First-principles data

zirconium tin selenide ZrSnSe₄ (space group No. 10) by HSE06+D3(BJ) → cell volume per atom 24.8 Å³ per atom
vanadium tungsten silicide V₂WSi₆ (space group No. 21) by WC → DOS near EF (about ±0.2 eV) 0.480 states/eV per atom
KRbS (space group P42/mmc) by PBEsol → Debye characteristic temperature from elastic data 187.9 K
lutetium indium gallium nitride LuInGa₂N₄ (space group No. 82) by PBEsol → Debye characteristic temperature from elastic data 390.4 K
Zr2AlSb3 (space group P-4m2) by PET-MAD-S 1.6 (machine-learned potential) → compression modulus 85 GPa
Cd1 In2 S1 Se2 Te1 (space group No. 1) by PBEsol → highest Gamma-point phonon wavenumber of the calculated cell 291.0 cm^-1, excess enthalpy over a mechanical mixture of C2 CdIn₂S₂Se₂ and C2 CdIn₂Te₂Se₂ 2.633 meV atom⁻¹, hole effective mass mh* harmonically averaged over directions 0.214 m0
scandium oxide ScO₂ (space group No. 12), under uniaxial strain of +3% in the [100] direction by PET-OMat-S+D3(BJ) (machine-learned potential) → cell volume per atom 10.7 Å³ per atom
As1 O2 (space group No. 229) by r2SCAN+D3(BJ)-ATM → cell volume per atom 11.2 Å³ per atom [measured: As1 O2 (Pnma): volume = 13.63 Å³/atom (diffraction)]